Calculated properties

r²SCAN+rVV10 predicts that Rh₄Sc₅La (P4/mmm) has a volume of 19.0 A^3/atom. r2SCAN meta-GGA gives the (221) surface of V2WOs (Fm-3m) a WF of 4.15 eV. r2SCAN meta-GGA predicts that YCoNi4 (P-6m2) (remark: the magnetic order is undecided) has a magnetic moment per atom of 0.53 Bohr magnetons per atom. r2SCAN meta-GGA predicts that the Co₂Fe₇Lu₃ (0001) surface (R-3m) (another cut) has a surface energy σ of 2.02 J m-2. r2SCAN meta-GGA gives ideal beta-cristobalite silica a volume of 16.9 A^3/atom. Measurements on SiO2 (Fd-3m) find a volume of 15.04 Å³/atom (diffraction). r2SCAN meta-GGA predicts that CoTeO4 (P21/c) has a theoretical density of 6.24 g/cc, an energy relative to competing phases of 22 meV atom⁻¹ and an energy of cohesion of 4.20 eV/atom. r2SCAN meta-GGA predicts that Ba₄O₅H₂ (P-3m1) has a volume of 18.4 A^3/atom. r²SCAN+rVV10 gives the (101) surface of CaCu (Pnma) a WF of 2.61 eV. r2SCAN meta-GGA predicts that the wurtzite-kesterite ZnAg₂SiS₄ (011) surface has a surface energy σ of 0.33 J m-2. r²SCAN+U gives CaMg7Ni16O32 (I-42m) a theoretical density of 4.86 g/cc and an energy relative to competing phases of 48 meV atom⁻¹. r2SCAN meta-GGA gives ZrAsTe (Immm) a volume of 24.1 A^3/atom. r2SCAN meta-GGA predicts that SrRh2SnSb (P4/nmm) (remark: the magnetic order is undecided) has a magnetic moment per atom of 0.00 Bohr magnetons per atom.